Simulation summary

At the r2SCAN+rVV10 level, CsTmZnTe₃ (space group Cmcm) shows a cell volume per atom of 35 Å3/atom. When it is measured, the volume is 34.86 Å³/atom (153 K, diffraction). At the DFT-r2SCAN level, Ni4IrZn3 (space group Pmma) shows a cell volume per atom of 12 Å3/atom. According to DFT-r2SCAN, FePd₅Te (space group P4/mmm) has a cell volume per atom of 17 Å3/atom. According to r2SCAN+rVV10, Cs2LiYBr6 (space group Fm-3m) has a cell volume per atom of 33 Å3/atom. At the r2SCAN+rVV10 level, TaHSeS (space group R3m) shows a cell volume per atom of 16 Å3/atom. According to r2SCAN+U, LiCuNpO₄ (space group Imma) has a cell volume per atom of 13 Å3/atom. At the DFT-r2SCAN level, YAcGeO5 (space group C2/c) shows a cell volume per atom of 15 Å3/atom. At the DFT-r2SCAN level, Sc₂NbNi₉ (space group P4/mmm) shows a cell volume per atom of 12 Å3/atom. According to DFT-r2SCAN, Na₃Cr₂US₆ (space group C2/m) has a cell volume per atom of 20 Å3/atom. According to DFT-r2SCAN, Au₅Zn₆ (space group Immm) has a cell volume per atom of 16 Å3/atom. At the r2SCAN+rVV10 level, K₂LiP (space group Cmcm) shows a cell volume per atom of 28 Å3/atom. According to DFT-r2SCAN, Sc₂RhPt₅ (space group Pbam) has a cell volume per atom of 16 Å3/atom. According to DFT-r2SCAN, CaGdPd₄In₂ (space group P6̄m2) has a cell volume per atom of 21 Å3/atom. At the DFT-r2SCAN level, HfPd₆Zn (space group P4/mmm) shows a cell volume per atom of 15 Å3/atom. According to DFT-r2SCAN, CdAlIO₆ (space group P3̄1c) has a cell volume per atom of 12 Å3/atom. At the DFT-r2SCAN level, Ca13Zn2 (space group P-1) shows a cell volume per atom of 39 Å3/atom. According to DFT-r2SCAN, SrLa₃Zn₄ (space group P4/mmm) has a cell volume per atom of 27 Å3/atom. According to DFT-r2SCAN, Ba₃LaV₃O₁₂ (space group Cm) has a cell volume per atom of 16 Å3/atom. At the DFT-r2SCAN level, AmReH₉ (space group P6₃/mmc) shows a cell volume per atom of 9 Å3/atom. According to DFT-r2SCAN, KCr(SeO₄)₂ (space group C2/m) has a cell volume per atom of 15 Å3/atom. At the DFT-r2SCAN level, BaNiCu₂ (space group R3m) shows a cell volume per atom of 20 Å3/atom. At the r2SCAN+U level, FrEu2Cr2F11 (space group I4/mmm) shows a cell volume per atom of 16 Å3/atom. At the DFT-r2SCAN level, Y₄Pd₃Pt (space group Pm) shows a cell volume per atom of 22 Å3/atom. According to DFT-r2SCAN, Li2PtTeO6 (space group Pnn2) has a cell volume per atom of 10 Å3/atom.